First-principles data

Ge2HfTiO6 (Fm-3m) by GGA-PBE (remark: without LO-TO splitting) → highest phonon wavenumber at q = 0 (without LO–TO splitting) 869 1/cm
Pb2ZrTiO6 (P4mm) by GGA-PBE (remark: without LO-TO splitting) → highest phonon wavenumber at q = 0 (without LO–TO splitting) 740 1/cm
Ag2TaNbO6 (P4/mmm), on the lattice of K2TaNbO6 by SevenNet-0 (machine-learned potential) (remark: without LO-TO splitting) → highest phonon wavenumber at q = 0 (without LO–TO splitting) 850 1/cm
h-ScN by GGA-PBEsol (remark: without LO-TO splitting) → highest phonon wavenumber at q = 0 (without LO–TO splitting) 502 1/cm; vs measured: ScN (Fm-3m): highest zone-centre phonon = 340.7 cm⁻¹ (film, spectroscopic ellipsometry)
Cs2SnI6 double perovskite by PET-OMat-S (machine-learned potential) (remark: without LO-TO splitting) → highest phonon wavenumber at q = 0 (without LO–TO splitting) 147 1/cm
h-MgO (P6_3/mmc), at 8 GPa by rigid-ion Morse (force field) (remark: without LO-TO splitting) → highest phonon wavenumber at q = 0 (without LO–TO splitting) 659 1/cm; vs measured: MgO (rocksalt, Fm-3m) at ambient pressure: highest zone-centre phonon = 396.5 cm⁻¹ (single crystal, 295 K, infrared reflectance)
NbRu (P4/mmm), at 3 GPa by GGA-PBEsol (remark: without LO-TO splitting) → highest phonon wavenumber at q = 0 (without LO–TO splitting) 162 1/cm
WGe2 (I4/mmm), at 4.5 GPa by RPBE (remark: without LO-TO splitting) → highest phonon wavenumber at q = 0 (without LO–TO splitting) 269 1/cm
PbZrO3 (Amm2), at 1.5 GPa by PET-OMat-S (machine-learned potential) (remark: without LO-TO splitting) → highest phonon wavenumber at q = 0 (without LO–TO splitting) 544 1/cm
Cu3PSb (Pmm2) by PET-OMat-S (machine-learned potential) (remark: without LO-TO splitting) → highest phonon wavenumber at q = 0 (without LO–TO splitting) 340 1/cm
rock-salt LaP (Fm-3m) by PET-OMat-S (machine-learned potential) (remark: without LO-TO splitting) → highest phonon wavenumber at q = 0 (without LO–TO splitting) 141 1/cm
B2 NiAl (Pm-3m) by RPBE (remark: without LO-TO splitting) → highest phonon wavenumber at q = 0 (without LO–TO splitting) 283 1/cm